- Heusler ScNi2Sn: r²SCAN formation energy -0.55 eV/atom
- YSc2AlN4 in Cmmm: LDA (remark: doubtful: it includes the strain energy of another functional's geometry) formation energy -2.01 eV/atom
- Ta2MoN3 in P-6: rVV10 formation energy -0.84 eV/atom
- TiNb2CN2 in I4/mmm: r²SCAN formation energy -1.21 eV/atom
- TiCoBi in F-43m: GGA-PBEsol formation energy -0.36 eV/atom
- Cd2ZnTe3 in I-4m2: LDA formation energy -0.34 eV/atom
- HfZrGeSi in P4/mmm: GGA-PBEsol formation energy -0.70 eV/atom
- HfTaN2 in P-6m2: GGA-PBE (remark: doubtful: it includes the strain energy of another functional's geometry) formation energy -1.35 eV/atom
- SrCd2Si2 in I4/mmm: LDA formation energy -0.27 eV/atom
- Al3P2N in Imm2: LDA (remark: doubtful: it includes the strain energy of another functional's geometry) formation energy -0.83 eV/atom
- rock-salt zirconium(IV) carbide: GGA-PBEsol formation energy -0.94 eV/atom; vs expt.: formation enthalpy = -196.65 kJ/mol, or -1.0191 eV/atom (298 K)
- zinc aluminate spinel in Fd-3m: LAK (remark: doubtful: it includes the strain energy of another functional's geometry) formation energy -2.96 eV/atom; vs expt.: formation enthalpy = -493.6 kcal/mol (gahnite, 298 K)
- RhTa3 in Pm-3m: PET-OMAD-S (machine-learned potential) formation energy -0.07 eV/atom
- TiWRuC in P63mc: GGA-PBEsol formation energy -0.37 eV/atom
- NaNCO in R3m: MS2 (remark: doubtful: it includes the strain energy of another functional's geometry) formation energy -0.91 eV/atom; vs expt.: formation enthalpy = -405 kJ/mol, or -1.05 eV/atom (298.15 K, critically evaluated thermochemical data)
- AuCuIn2 in P-3m1: LDA formation energy -0.08 eV/atom
- chalcopyrite GaAlP2: GGA-PBEsol formation energy -0.49 eV/atom
- Ta3NbC4 in Pm-3m: GGA-PBEsol formation energy -0.67 eV/atom
- InAl2NAs2 in I-4m2: GGA-PBE formation energy -0.31 eV/atom
- TaMo2N3 in P-62m: r²SCAN formation energy -0.72 eV/atom
- InAl2P2As in I-4m2: PET-OMAD-S (machine-learned potential) formation energy -0.39 eV/atom
- Ti2HfCN2 in I4/mmm: MACE-MPA-0 (machine-learned potential) formation energy -1.49 eV/atom
- Ti3Ta3Al2 in R32: GGA-PBEsol formation energy -0.17 eV/atom
- HfZrSiN3 in I4mm: GGA-PBEsol formation energy -1.20 eV/atom
- Ca3GeAs in Pm-3m: PET-OMat-S (machine-learned potential) formation energy -0.52 eV/atom
- ZrTaSi2 in P4/mmm: MACE-MPA-0 (machine-learned potential) formation energy -0.41 eV/atom
- GaAlSb2 in R-3m: LDA formation energy 0.02 eV/atom
- RuC2 in Pmmn: GGA-PBEsol formation energy 0.51 eV/atom
- lanthanum scandium oxide in P-6m2: GGA-PBEsol formation energy -3.27 eV/atom
- AgTiS2 in P-3m1: WC formation energy -1.06 eV/atom
- Al2PAs in I-42d: GGA-PBEsol formation energy -0.50 eV/atom
- NbZr3N4 in P-6m2: LDA formation energy -1.98 eV/atom